{"formula": "monoclinic Ga₁₆Mg₈Si₈As₃₁P", "sg": "#8", "xc": "r2SCANh", "formation energy [eV per atom]": -0.4}
{"formula": "trigonal Co₃Ti₂Zr (101̄2)", "sg": "#164", "case": "slab: large", "xc": "RPBE", "E_ads(O) from RPBE [eV]": -2.196}
{"formula": "PtSnSe", "sg": "P213", "xc": "DFT-HSE06", "calculated Eg [eV]": 0.8}
{"formula": "monoclinic Sn₃BaS₄", "sg": "#6", "xc": "HSE06+D3", "magnetic moment [μB/atom]": 0.0}
{"formula": "hexagonal VHfB₄", "sg": "#191", "xc": "DFT-PBEsol", "density [g/cm³]": 8.68, "E_hull (compound itself excluded from the hull) [meV per atom]": 38, "Fermi-level density of states [per eV per atom]": 0.31}
{"formula": "triclinic CoAgPO₄", "sg": "#2", "xc": "r2SCAN+U", "highest magnetic moment on any atom [Bohr magnetons]": 2.61, "μ0M [T]": 0.00, "lowest energy among non-FM spin configurations, referenced to FM [meV per magnetic atom]": -4}
{"formula": "rhombohedral Ni₃TlS₃", "sg": "#148", "xc": "DFT-r2SCAN", "magnetic moment [μB/atom]": 0.0}
{"formula": "MgGa2SnAs4", "sg": "I-42m", "xc": "DFT-HSE06", "calculated Eg [eV]": 1.2}
{"formula": "Sr4CaO5", "sg": "R-3m", "xc": "DFT-r2SCAN", "average volume per atom [Å3/atom]": 16}
{"formula": "monoclinic BiNiO₅As", "sg": "#14", "xc": "r2SCAN+U", "incompressibility [GPa]": 87}
{"formula": "orthorhombic SnAg₂Se₂S", "sg": "#36", "xc": "DD-RSH-CAM", "bandgap calculated with the DD-RSH-CAM functional [eV]": 1.18}
{"formula": "Ca7Ga3N2", "sg": "Cmmm", "xc": "r2SCAN+rVV10", "average volume per atom [Å3/atom]": 23}
{"formula": "wurtzite-stannite HgCu₂GeS₄", "case": "zinc at an interstitial site (Znᵢ)", "xc": "the study of a defect (r2SCAN, against HSE06's band edges)", "energy of formation of the defect with the Fermi energy at the gap centre, in the growth limit that favours it [eV]": 2.35, "interstitial formation energy at mid-gap (elemental reference) [eV]": 0.87}
{"formula": "Cu3Sn", "sg": "Pmmn", "observed": "density 8.9 g/cm³ (orthorhombic Cu3Ti type)", "xc": "BEEF-vdW", "density [g/cm³]": 8.55, "E_hull (compound itself excluded from the hull) [meV per atom]": 11, "Fermi-level density of states [per eV per atom]": 0.28}
{"formula": "triclinic Al₇MnY₈O₂₄", "sg": "#2", "xc": "r2SCAN0", "calculated Eg [eV]": 4.3}
{"formula": "Ni3V2O8", "sg": "Cmce", "observed": "band gap 2.35 eV (Kagome staircase, commensurate antiferromagnetic state, single crystal, 1.6 K, optical absorption)", "xc": "DFT-HSE06", "calculated Eg [eV]": 3.8}
{"formula": "monoclinic SbTe₂Se₆", "sg": "#12", "xc": "r2SCAN+D4", "modulus of rigidity [GPa]": 13, "tensile modulus [GPa]": 35}
{"formula": "perovskite lanthanum rhodium oxide", "xc": "DFT-r2SCAN", "ε∞ (r2SCAN)": 9.74}
{"formula": "monoclinic Ti₂₃Zn₁₂GeO₆₀", "sg": "#8", "xc": "DFT-r2SCAN", "average volume per atom [Å3/atom]": 13}
{"formula": "Ca2In2S5", "sg": "P-3m1", "xc": "rev-vdW-DF2", "formation energy [eV per atom]": -1.3}
{"formula": "monoclinic AlZn₂Ba₃", "sg": "#15", "xc": "DFT-r2SCAN", "mean formation energy of a set of vacancies [eV]": 1.05}
{"formula": "orthorhombic VCdNaO₄", "sg": "#63", "xc": "DFT-r2SCAN", "formation energy [eV per atom]": -2.2}
{"formula": "orthorhombic NiGd₂BaO₅", "sg": "#71", "xc": "DFT-HSE06", "calculated Eg [eV]": 3.6}
{"formula": "tetragonal Au₂SrBa₄O₈", "sg": "#139", "xc": "r2SCAN, harmonic", "lowest optical phonon frequency ω_opt(Γ) in r2SCAN (< 0 if imaginary) [cm-1]": 47, "max. phonon frequency at q = 0 (r2SCAN, without NAC) [cm-1]": 549, "r2SCAN frequency of the softest cell-doubling mode (imaginary shown as negative) [cm-1]": -38, "largest imaginary phonon frequency (r2SCAN, given as negative, 0 if none) [cm-1]": -38, "maximum phonon frequency (r2SCAN) [cm-1]": 572}
{"formula": "orthorhombic Mo₄Y₄O₁₁ (010)", "sg": "#55", "xc": "r2SCAN+rVV10", "work function Φ [eV]": 2.3}
{"formula": "triclinic trizinc diborate (Zn₃(BO₃)₂)", "sg": "#2", "xc": "DFT-HSE06", "calculated smallest direct gap [eV]": 4.95}
{"formula": "Ti2AsTe2", "sg": "R-3m", "xc": "linear response in PBEsol", "λep": 0.31}
{"formula": "orthorhombic TiGeSi", "sg": "#63", "xc": "r2SCAN+rVV10", "average volume per atom [Å3/atom]": 15}
{"formula": "Pt2SnTe3", "sg": "P-3m1", "case": "(0001) surface", "xc": "r2SCAN+rVV10", "surface energy per unit area [J m⁻²]": 0.4}
{"formula": "beta-plumbous oxide", "sg": "#57", "xc": "r2SCAN, over all directions", "electron effective mass m* [m_e]": 0.34}
{"formula": "La2N2S", "sg": "C2/c", "case": "gap: HSE06, wavelength: 589, thickness: 500", "xc": "r2SCAN+rVV10", "calculated Kane energy parameter of the lowest vertical band-to-band transition [eV]": 0.05}
{"formula": "NiO", "sg": "Fm-3m", "observed": "formation enthalpy -239.7 kJ/mol, or -1.242 eV/atom (rocksalt, 298 K)", "xc": "r2SCAN+U", "formation energy [eV per atom]": -1.2}